SnMgY (Pnma)
functional: r2SCAN meta-GGA
largest atomic magnetic moment: 0.22 Bohr magnetons
magnetization: 0.09 T
abs((N_↑ − N_↓)/(N_↑ + N_↓)) at EF: 1 %
energy by which FM order is favored over the best competing order: 12 meV per magnetic atom

Cr2Se3 (R-3c)
functional: r²SCAN+rVV10
largest atomic magnetic moment: 2.93 Bohr magnetons
magnetization: 0.71 T
energy by which FM order is favored over the best competing order: 37 meV per magnetic atom
expt.: Cr2Se3 (R-3): ordered moment 2.6 μB (for Cr, 6.5 K, quoted from the magnetic structure study of Adachi et al.)